We ran r2SCAN on CN in Pnnm, No. 58 (-0.5% (010) biaxial strain) and found that its lowest zone-centre optic mode frequency (negative when imaginary) is 307.2 cm-1, its lattice thermal conductivity at 300 K, averaged over x, y and z is 491.8 W/mK and its average lattice thermal conductivity of the isotopically pure crystal at 300 K is 502.1 W/mK.
When β-As2Te3 in R-3m (+0.8% biaxial strain in the (0001) plane) is calculated with PET-OMAD-S+D3(BJ) (machine-learned potential), the lowest zone-centre optic mode frequency (negative when imaginary) is 67.53 cm-1.
We ran HSE06 on Ba$_{2}$MnTeO$_{6}$ in Fm$\bar{3}$m, No. 225 (remark: not the ground state) and found that its length of lattice vector a is 8.220 Å, its volumetric mass density is 6.617 g/cc, its mean nearest-neighbour (NN) spacing is 2.150 Å, its shortest Mn–neighbor distance in the first coordination shell is 2.181 Å and its maximum distance from Mn to its first-shell neighbors is 2.181 Å. As measured, it has a = 8.19 Å (cubic ordered perovskite).
We ran r²SCAN+rVV10 on Pb$_{2}$SnI$_{6}$ in C2/m, No. 12 and found that its hole effective mass (harmonic mean over directions) is 1.402 m₀.
We ran r2SCAN on A15 Nb$_{3}$Sn (uniaxial ε_[111] = +2%, ε$_{⊥}$ = 0) and found that its mean density of states in a window of roughly ±0.2 eV centred on E$_{F}$ is 1.362 states/eV per atom, its strain energy per atom is 4.806 meV atom⁻¹ and its uniaxial stress σ (positive in tension) is 3.752 GPa.
When ZrPtAl in P$\bar{6}$2m, No. 189 is calculated with HSE06, the cell volume per atom is 17.6 Å³/atom.
We ran SevenNet-l3i5 (machine-learned potential) on SrIrZn$_{2}$ in R3m, No. 160 (-1.5% (0001) biaxial strain) (remark: without LO-TO splitting) and found that its highest Γ-point phonon frequency is 233 cm-1.
We ran r²SCAN+SOC on Hf$_{2}$Zr$_{4}$TiVN$_{4}$ in Imm2, No. 44 and found that its mean density of states in a window of roughly ±0.4 eV centred on E$_{F}$ is 0.479 states/eV per atom.
We ran CHGNet 0.3.0 (machine-learned potential) on Ni$_{2}$C in I4/mcm, No. 140 (under an applied pressure of 8 GPa) (remark: without LO-TO splitting) and found that its highest Γ-point phonon frequency is 463 cm-1.
We ran PBEsol on BaZnO$_{2}$ in P3$_{1}$21, No. 152 (uniaxially strained by -1% along [1$\bar{1}$00]) and found that its cell volume per atom is 16.4 Å³/atom. In experiments on unstrained BaZnO2 (P3121), the volume is 16.84 Å³/atom (diffraction).
When SrGe$_{2}$Br$_{3}$Cl$_{3}$ in Cm, No. 8 is calculated with rVV10, the cell volume per atom is 29.6 Å³/atom.
When kesterite Cu2ZnGeS4 in I-4 (+3% biaxial strain in the (110) plane, other dimensions held) is calculated with HSE06 (remark: without LO-TO splitting), the highest Γ-point phonon frequency is 359 cm-1.
When Ca2Sb2O7 in C2/m is calculated with PBEsol, the cell volume per atom is 16.1 Å³/atom. Measurements on Ca2Sb2O7 (Fd-3m) find a volume of 12.27 Å³/atom (diffraction).
We ran PET-MAD-S 1.6 (machine-learned potential) on CaZn$_{5}$S$_{4}$Te$_{2}$ in P3m1, No. 156 and found that its cell volume per atom is 23.9 Å³/atom.
We ran rVV10 on Al4Te2SeS in R3m (remark: without LO-TO splitting) and found that its highest Γ-point phonon frequency is 431 cm-1.
We ran WC on Co2SnPb3 in Fmm2 (remark: doubtful: it includes the strain energy of another functional's geometry) and found that its mixing energy relative to CoSn$_{2}$ and CoPb$_{2}$ in the I4/mcm structure is 16.15 meV atom⁻¹.
When InGa$_{5}$NPSb$_{4}$ in Pmm2, No. 25 is calculated with r2SCAN, the mean nearest-neighbor distance d$_{NN}$(Ga) is 2.203 Å.
We ran WC on RhNiZn$_{2}$ in Fm$\bar{3}$m, No. 225 and found that its heat of formation is -0.34 eV per atom.
We ran PBEsol on RbMgSbBr$_{6}$ in P312, No. 149 and found that its heat of formation is -1.32 eV per atom.
We ran MS-PBEl on ordered Na$_{0.5}$Li$_{0.5}$CsS in C2/m, No. 12 and found that its cell volume per atom is 36.2 Å³/atom.
We ran MACE-MPA-0 (machine-learned potential) on Co2Ni2GeTi in P4mm (remark: doubtful: it relaxed to a cell whose proportions differ from the given one's by over 8%) and found that its lowest zone-centre optic mode frequency (negative when imaginary) is 122.8 cm-1.
When zinc-blende InSb in F-43m (+1.5% biaxial strain in the (111) plane) is calculated with PET-OMat-S (machine-learned potential), the strain energy per atom is 3.546 meV atom⁻¹ and the half-trace of the in-plane stress tensor (compression negative) is 1.009 GPa.
We ran r²SCAN-L on TaVGa in Imma, No. 74 (-0.5% (100) biaxial strain) and found that its mean density of states in a window of roughly ±0.2 eV centred on E$_{F}$ is 0.714 states/eV per atom.
When In$_{2}$Te in Cmcm, No. 63 is calculated with PBEsol, the lowest zone-centre optic mode frequency (negative when imaginary) is 16.56 cm-1.